Calculated properties

We ran PW91 on the (001) surface plane of rutile MgF$_2$ (P4$_2$/mnm) (d$_{slab}$ = 7.5 Å) and found that its theoretical direct gap E$_g$,dir is 6.023 eV. As measured, bulk MgF2 (P42/mnm) has a band gap of 12.4 eV (reflectance). We ran HSE06 hybrid DFT on the (110) surface of chalcopyrite ZnSnAs2 (I-42d) (6.2 Å film) and found that its theoretical direct gap E$_g$,dir is 1.022 eV. Measurements on bulk ZnSnAs2 (I-42d) find a band gap of 0.7 eV (polycrystal, thermal gap from Arrhenius slope of high-temperature conductivity). When the (11-20) surface of CuPt-ordered GaAlAs2 (R3m) (6.0 Å film) is calculated with PW91, the theoretical direct gap E$_g$,dir is 0.425 eV. When the (11$\bar{2}$0) surface plane of Mg$_3$P$_2$ (P$\bar{3}$m1) (d$_{slab}$ = 6.2 Å) is calculated with PBE0@PBE, the theoretical direct gap E$_g$,dir is 1.988 eV. When bulk Mg3P2 (Ia-3) is measured, the band gap is 1.6 eV (approximate value). When the (10$\bar{1}$0) surface plane of 2H-GaAs (d$_{slab}$ = 13.8 Å) is calculated with HSE06@PBE, the theoretical direct gap E$_g$,dir is 1.598 eV. In the lab, bulk GaAs (F-43m) shows a band gap of 1.43 eV (bulk). We ran DFT-LDA on the (11-20) surface of AlBN2 (P3m1) (8.6 Å film) and found that its theoretical direct gap E$_g$,dir is 2.781 eV. We ran GLLB-SC on Cd2ZnS2Se (Imm2) and found that its theoretical direct gap E$_g$,dir is 1.912 eV. When monoclinic ZrLi$_2$O$_3$ is calculated with GGA-PBE, the theoretical direct gap E$_g$,dir is 3.920 eV. When it is measured, the smallest direct gap is 5.5 eV (powder, UV-vis diffuse reflectance). When the (001) surface plane of AuTeI (P2$_1$/c) (d$_{slab}$ = 7.1 Å) is calculated with GGA-PBE, the theoretical direct gap E$_g$,dir is 1.326 eV. In experiments on bulk AuTeI (P21/c), the optical gap is 0.9 eV (approximate value, spectral reflectance). We ran GGA-PBEsol on the (11$\bar{2}$0) surface plane of GeSi$_5$ (P3m1) (slab thickness 5.8 Å, H-passivated) and found that its theoretical direct gap E$_g$,dir is 1.392 eV. When the (11$\bar{2}$0) surface plane of CuPt-ordered In$_{0.5}$Al$_{0.5}$P (d$_{slab}$ = 4.0 Å) is calculated with GGA-PBE, the theoretical direct gap E$_g$,dir is 2.147 eV. Experiment gives In0.5Al0.5P (alloy, F-43m) a smallest direct gap of 2.69 eV (film, 5 K). When the (010) surface plane of Sn$_2$Sb$_2$Se$_5$ (Cm) (d$_{slab}$ = 8.9 Å) is calculated with DFT-LDA, the theoretical direct gap E$_g$,dir is 0.318 eV. When the (010) surface plane of AlGa$_2$N$_3$ (Immm) (d$_{slab}$ = 4.2 Å) is calculated with PBE0@PBE, the theoretical direct gap E$_g$,dir is 3.162 eV. Experimentally, AlGa2N3 (alloy, P63mc) has a band gap of 4.09 eV (film, photoluminescence peak). When the (100) surface of AlGaN2 (Pca21) (11.0 Å film) is calculated with HSE06@PBE, the theoretical direct gap E$_g$,dir is 3.406 eV. We ran HSE03 on the (001) surface plane of bronze-phase TiO$_2$ (d$_{slab}$ = 12.7 Å) and found that its theoretical direct gap E$_g$,dir is 4.070 eV. As measured, bulk TiO2 (anatase, I41/amd) has a smallest direct gap of 3.98 eV (experiment quoted from earlier work). When the (100) surface plane of ordered Mg$_{0.2}$Cd$_{0.6}$Hg$_{0.2}$Te (Imm2) (d$_{slab}$ = 7.0 Å) is calculated with DFT-LDA, the theoretical direct gap E$_g$,dir is 1.391 eV.